First-principles data

DFT-r2SCAN gives NbTi2B6 [P6/mmm, #191] a r2SCAN resistivity of a square wire of width 8 nm at 300 K of 17.5 μΩ cm.

DFT-HSE06 gives chromium(III) sulfide (Cr2S3) [R-3c, #167] a computed energy band gap of 1.47 eV. Experimentally, Cr2S3 (phase not stated) has a band gap of 0.9 eV.

Meep, on r²SCAN gives Nb15Si4N21 [P-6m2, #187] (gap: HSE06, wavelength: 248, period: 100, width: 30, height: 150) an extinction ratio of the wire-grid polariser at a wavelength of 248 nm of 45.4 dB and a wire-grid polarizer transmittance at 248 nm of 42 %.

r²SCAN+rVV10 predicts that InSb10Te [P3m1, #156] has an incompressibility of 38 GPa.

r²SCAN+rVV10 gives cesium iodate (CsIO3) [R3m, #160] an atomic volume of 19.7 A^3/atom. Experimentally, it has a volume of 20.37 Å³/atom (296 K, diffraction).

r²SCAN+rVV10 predicts that Bi2BaO4 [C2/m, #12] has an atomic volume of 18.8 A^3/atom.

DFT-r2SCAN predicts that LuTlO2 [R-3m, #166] has a ρ of 10.59 g cm⁻³, a formation energy ΔEcp relative to the most competing phases of 104 meV atom⁻¹ and a cohesion energy of 5.58 eV per atom.

Boltzmann equation in r²SCAN predicts that Pb2Ag3Ge3As6 [I-43m, #217] (temperature: 300) has a mean relative phonon linewidth at 300 K (r2SCAN) of 2.2 %.

DFT-r2SCAN predicts that LiSb3O8 [P21/c, #14] has a splitting between the lowest and next conduction bands at the conduction band minimum of 1.19 eV, a closest approach in energy of the top valence band to the next lower band around the VBM of 0.00 eV, a hole effective mass in the lightest direction of 3.88 m₀, a maximum eigenvalue of the hole effective-mass tensor of 44.17 m₀, an energy separation between the VBM and the opposite-spin valence band edge of 0.00 eV and a splitting between the top two valence bands at the VBM of 0.15 eV.

DFT-HSE06 gives In2La2BaO7 [P42/mnm, #136] a computed minimum vertical gap between the valence and conduction bands of 4.10 eV, a computed band-gap energy (incl. SOC) of 4.10 eV, a ρ of 6.89 g cm⁻³ and a formation energy ΔEcp relative to the most competing phases of -1 meV atom⁻¹.

G₀W₀@HSE06 predicts that TiMg2S4 [Cmmm, #65] (start: HSE06) has a minimum direct energy gap Eg from HSE06-based G₀W₀ of 1.78 eV and an excess of the smallest direct quasiparticle bandgap over the fundamental one in one-shot GW from HSE06 of 0.00 eV.

Boltzmann equation in r²SCAN, with S's mass set to 79 gives zinc blende cadmium sulfide [F-43m, #216] (temperature: 300, grain: 50, mass of: S, mass: 79.0) a Tr(κph)/3 at T = 300 K from the phonon Boltzmann equation at the r2SCAN level, with one atomic species assigned a different mass of 10.58 W m-1 K-1, a maximum directional κL at 300 K from the r2SCAN phonon Boltzmann transport equation with one element's mass modified of 10.58 W m-1 K-1, a r2SCAN BTE phonon thermal conductivity κph in the direction of poorest heat conduction at 300 K, with one element assigned a different mass of 10.58 W m-1 K-1, a ratio of κph along the most conductive direction to that along the least conductive at 300 K with one element assigned a different mass (Boltzmann transport, r²SCAN meta-GGA) of 1.00, a direction-averaged κL at 300 K without isotope scattering (r2SCAN phonon BTE, modified atomic mass for one element) of 10.82 W m-1 K-1 and an average frequency-normalised phonon broadening at 300 K from Boltzmann transport in r2SCAN with a modified mass for one element of 2.50 %.

DFT-r2SCAN gives Be3ZnSe4 [I-42m, #121] (temperature: 300) a lattice thermal conductivity along the c axis at 300 K (BTE, r2SCAN) of 25.40 W m-1 K-1.

DFT-r2SCAN predicts that Sc4GaS3 [I4/mmm] has an atomic volume of 18.6 A^3/atom.

DFT-HSE06 predicts that MgGeB2O6 [R-3, #148] has a computed minimum vertical gap between the valence and conduction bands of 6.81 eV, a computed band-gap energy (incl. SOC) of 6.65 eV, a ρ of 4.10 g cm⁻³ and a formation energy ΔEcp relative to the most competing phases of 19 meV atom⁻¹.

DFT-HSE06 predicts that Cs2Te3 [Cmc21, #36] has a computed minimum vertical gap between the valence and conduction bands of 1.35 eV, a computed band-gap energy (incl. SOC) of 1.21 eV, a ρ of 4.53 g cm⁻³ and a formation energy ΔEcp relative to the most competing phases of -24 meV atom⁻¹.